Computed values

Task: estimate the HSE result for Be8S5Se3 (P3m1).
Answer: average volume per atom 15.3 Å³/atom

Q: What does r2SCAN+rVV10 give for As8In23MoTe24 (Cm)?
A: The average volume per atom is 33.5 Å³/atom.

Task: estimate the r²SCAN result for GeAs (P-1).
Answer: average volume per atom 37.6 Å³/atom

Task: estimate the r2SCAN+rVV10 result for AsInTeZn (Pmn21).
Answer: average volume per atom 28.1 Å³/atom

Task: estimate the r²SCAN result for GdGe38NaS8Se32 (P1).
Answer: average volume per atom 24.9 Å³/atom

Q: What does r2SCAN+U give for ramsdellite MnO2?
A: The average volume per atom is 10.0 Å³/atom.
In the lab, MnO2 (Pnma) shows a volume of 9.85 Å³/atom (diffraction).

Q: What does r²SCAN give for LaNi2Si2 (I4/mmm)?
A: The average volume per atom is 16.2 Å³/atom.

Task: estimate the r2SCAN+rVV10 result for Ta4Se2S5 (R3).
Answer: average volume per atom 18.7 Å³/atom

Task: estimate the r²SCAN result for Cd10GdNaO8S4 (P1).
Answer: average volume per atom 19.0 Å³/atom

Task: estimate the r2SCAN+rVV10 result for MgMo3S4 (P-1).
Answer: average volume per atom 18.2 Å³/atom

Q: What does r2SCAN+rVV10 give for F16O16P8RuTl7 (C2/m)?
A: The average volume per atom is 15.9 Å³/atom.

Q: What does r²SCAN give for KAg3Bi3AuCr16O56 (I4)?
A: The average volume per atom is 15.0 Å³/atom.

Task: estimate the HSE result for O4TiZn2 (I-42d).
Answer: average volume per atom 12.7 Å³/atom
In experiments on O4TiZn2 (P4322), the volume is 10.81 Å³/atom (diffraction).

Task: estimate the r2SCAN+U result for O9P2SiV (P4/ncc).
Answer: average volume per atom 12.0 Å³/atom
As measured, it has a volume of 12.02 Å³/atom (diffraction).

Task: estimate the rev-vdW-DF2 result for AsBa4O2 (R-3m).
Answer: average volume per atom 32.1 Å³/atom

Q: What does r²SCAN give for RhIrPt (Cmcm)?
A: The average volume per atom is 14.4 Å³/atom.

Task: estimate the r2SCAN+rVV10 result for Dy2Hf2O7 pyrochlore.
Answer: average volume per atom 12.9 Å³/atom

Task: estimate the DFT-LDA result for La2Pt5B2 (P4/mmm).
Answer: average volume per atom 16.8 Å³/atom

Q: What does r2SCAN+U give for GdLiMg2Mo6O16 (P3m1)?
A: The average volume per atom is 12.5 Å³/atom.

Q: What does HSE give for InAl3BN5 (P21)?
A: The average volume per atom is 10.1 Å³/atom.

Task: estimate the r²SCAN result for Au12C25V36 (C2/m).
Answer: average volume per atom 11.3 Å³/atom

Task: estimate the r2SCAN+rVV10 result for CrF24V5 (P2).
Answer: average volume per atom 11.7 Å³/atom

Task: estimate the r²SCAN result for V3W13SnSb (I4mm).
Answer: average volume per atom 16.5 Å³/atom

Q: What does r2SCAN+rVV10 give for O7ReSbZn (P-3)?
A: The average volume per atom is 13.4 Å³/atom.

Q: What does r²SCAN give for BeGe47Ti47V (Pm)?
A: The average volume per atom is 15.8 Å³/atom.

Task: estimate the r²SCAN result for La4Ti3O12 (P-3).
Answer: average volume per atom 12.6 Å³/atom
As measured, La4Ti3O12 (R-3) has a volume of 12.33 Å³/atom (diffraction).

Task: estimate the r²SCAN result for Ag2Lu4Na3O10Y (R-3m).
Answer: average volume per atom 14.3 Å³/atom

Task: estimate the r2SCAN+rVV10 result for Bi3Sn3W23 (P4mm).
Answer: average volume per atom 18.8 Å³/atom

Q: What does GGA-PBEsol give for Ba2Sc8Ir5Pd3 (I4/mmm)?
A: The average volume per atom is 20.2 Å³/atom.

Q: What does r2SCAN+rVV10 give for AgCs2Se4V (Fddd)?
A: The average volume per atom is 33.1 Å³/atom.

Q: What does r2SCAN+rVV10 give for CaCd2P2 (P-3m1)?
A: The average volume per atom is 22.1 Å³/atom.
Experiment gives it a volume of 22.28 Å³/atom (diffraction).

Task: estimate the r²SCAN result for Be2O8P2Pb (P21/c).
Answer: average volume per atom 11.8 Å³/atom